Simulation summary

Task: estimate the DFT-PBEsol result for a neutral $\mathrm{v_{O}}$ center (site 5 of 6) in orthorhombic NbTi$_{3}$O$_{8}$ (niobium titanium oxide) (space group Pmm2, no. 25) (24-atom supercell, referenced to the pure elements).
Answer: formation energy 5.46 eV

Task: estimate the DFT (r2SCAN) result for tetragonal intermetallic Pt$_{2}$CuAl (space group P4/mmm, no. 123).
Answer: unit-cell edge length a 3.970 Å and lattice parameter c 3.493 Å

Q: What does GFN1-xTB (tight binding) give for cubic ordered Sn$_{0.125}$Si$_{0.375}$Ge$_{0.5}$ (space group P-43m, no. 215)?
A: The bulk modulus B is 75 GPa.

Task: estimate the PET-MAD-S 1.6 (machine-learned potential) result for cubic CsRbPdCl$_{6}$ (cesium rubidium palladium chloride) (space group F-43m, no. 216).
Answer: bulk modulus B 12 GPa

Q: What does PET-MAD-S 1.6 (machine-learned potential) give for rhombohedral ordered In$_{0.8}$Al$_{0.2}$P$_{0.2}$As$_{0.8}$ (space group R3m, no. 160)?
A: The minimum optical phonon frequency ω$_{min}$ at the Γ point (imaginary modes negative) is 33.74 cm⁻¹.

Q: What does DFT-PBEsol give for monoclinic ordered W$_{0.5}$Mo$_{0.5}$Si$_{2}$ (110) (space group C2/m, no. 12) (11.8 Å slab)?
A: The average nearest-neighbor distance is 2.554 Å, the distance between the top and bottom atomic planes of the slab is 10.62 Å and the shortest interatomic distance is 2.516 Å.

Q: What does HSE06@PBE give for hexagonal Al$_{2}$CO (11-20) (space group P-6m2, no. 187) (8.6 Å slab)?
A: The ionisation energy is 5.72 eV.

Q: What does DFT-PBE give for a two-dimensional crystal of MgSbSe$_{3}$?
A: The conduction band minimum below the vacuum level is 4.89 eV.

Q: What does DFT-PBEsol give for rhombohedral GaAlNAs (11-20) (space group R3m, no. 160) (3.6 Å slab)?
A: The surface energy per unit area is 0.27 J/m^2.

Q: What does DFT-PBE give for rhombohedral ordered PbS$_{0.4}$Se$_{0.4}$Te$_{0.2}$ (11-20) (space group R-3m, no. 166) (8.6 Å slab)?
A: The conduction band minimum below the vacuum level is 3.53 eV.

Task: estimate the DFT-PBEsol result for cubic Cs$_{2}$SiF$_{6}$ (110) (space group Fm-3m, no. 225) (6.3 Å slab).
Answer: conduction band minimum below the vacuum level 1.35 eV

Task: estimate the r2SCAN+SOC result for a $\mathrm{Nb_{Ti}}$ center in monoclinic ordered Hf$_{0.25}$Zr$_{0.25}$Ti$_{0.5}$Si$_{2}$ (space group Cm, no. 8) (sublattice concentration 1/4).
Answer: electronic density of states near the Fermi level (within about 0.4 eV) 0.300 states/eV per atom

Measurements on AlN (P63mc) find a volume of 10.43 Å³/atom (diffraction).
Task: estimate the PET-OMat-S (machine-learned potential) result for zinc-blende AlN.
Answer: average volume per atom 10.7 Å³/atom

Task: estimate the LDA (VWN) result for bcc Fe (111) (space group Im-3m, no. 229) (12.2 Å slab).
Answer: electronic density of states near the Fermi level (within about 0.2 eV) 1.238 states/eV per atom, spin polarisation in the vicinity of the Fermi level 16.11 % and maximum site-projected spin moment 2.741 μ_B

Q: What does DFT (r2SCAN) give for rhombohedral ordered AlP$_{0.5}$As$_{0.5}$ (11-20) (space group R3m, no. 160) (9.9 Å slab) (remark: doubtful: it includes the strain energy of another functional's geometry)?
A: The surface energy per unit area is 0.94 J/m^2.

Q: What does DFT-PBEsol give for monoclinic ordered Ga$_{0.5}$In$_{0.5}$N (space group C2/m, no. 12)?
A: The crystallographic density D$_{x}$ is 8.036 g/cm3, the average nearest-neighbor distance is 2.187 Å and the avg. distance from Ga to its 6 NNs is 2.154 Å.